First-principles data

PBEsol gives Sc₄Rh₃Cu(110) surface in #123 (9.0 Å thin film) a near-Fermi-level density of states (DOS, window half-width ≈ 0.2 eV) of 0.677 states/eV per atom.
HSE06 gives the (101) surface of RhCo in I41/amd (13.0 Å film) a near-Fermi-level density of states (DOS, window half-width ≈ 0.2 eV) of 0.392 states/eV per atom, a spin polarization around the Fermi energy of -61.66 % and a largest local magnetic moment (spin contribution) of 2.482 μ_B.
PBEsol+DMFT gives wolframite-type NiMoO₄(001) surface (9.7 Å thin film) (remark: not the ground state) a long-time d-shell moment in the paramagnet (maximum over sites) of 1.834 μ_B and a max. instantaneous d moment of 1.888 μ_B.
HSEsol gives a neutral missing C atom (next to 5 Ti and 1 V) in Ti₅VC₃N₃ in #6 (supercell of 24 atoms) a near-Fermi-level density of states (DOS, window half-width ≈ 0.4 eV) of 0.332 states/eV per atom.
r2SCAN+rVV10 predicts that K₃NiO₂(100) surface in #136 (9.0 Å thin film) has an E_vac − E_CBM of 1.69 eV.
PBEsol+DMFT predicts that RhCo₃(0001) surface in #194 (4.1 Å thin film) has a long-time d-shell moment in the paramagnet (maximum over sites) of 1.123 μ_B, a max. instantaneous d moment of 1.749 μ_B and a mass enhancement factor of 2.720.
r2SCAN predicts that Ga replacing Cr in MgCrO₃ in #148 (substituted fraction x = 1/8) has a substitutional energy of 0.86 eV.
PET-OMat-S (machine-learned potential) predicts that Mg₅In₄Al in #123 has a formation energy per atom of -0.07 eV atom⁻¹.
PBEsol predicts that Ta replacing Rh in L12 NbRh₃ (x_Ta = 16.7%) has a near-Fermi-level density of states (DOS, window half-width ≈ 0.4 eV) of 0.648 states/eV per atom.
r2SCAN gives Hg replacing Au (site 2 of 3) in Au₃Cu in #12 (substituted fraction x = 1/24) a substitutional energy of 0.35 eV.
PBEsol predicts that Au replacing Si (site 2 of 5) in 15R-SiC (substituted fraction x = 1/20) (remark: doubtful: the moment doesn't fit the electron count, so bands are partly filled on this k-mesh) has a cell spin magnetic moment of 0.875 μ_B and a largest local magnetic moment (spin contribution) of 0.133 μ_B.
HSE06+D3(BJ) gives a neutral S interstitial in Hf3NbS8 in P-3m1 (36-atom cell, from the pure elements) (remark: doubtful: it includes the strain energy of another functional's geometry) a formation energy of 1.26 eV.
HISS predicts that the (110) surface of monoclinic ZrO2 in P21/c (7.3 Å film) has a calculated Eg (direct) of 6.187 eV. Experiment gives bulk ZrO2 (monoclinic, P21/c) a smallest direct gap of 5.3 eV (electron energy loss spectroscopy).
r2SCAN+D4 predicts that Ba₄Ca₅Se₃Te₆ in #5 has a calculated energy gap of 1.97 eV.
DSH predicts that Mo replacing Pt (site 3 of 3) in PtS in #84 (substituted fraction x = 1/16) has a calculated energy gap between occupied and unoccupied states of 0.530 eV, a cell spin magnetic moment of 4 μ_B and a largest local magnetic moment (spin contribution) of 3.033 μ_B.
HSE06 predicts that FePt₂Ni(100) surface in #119 (7.4 Å thin film) has an E_vac − EF of 4.69 eV.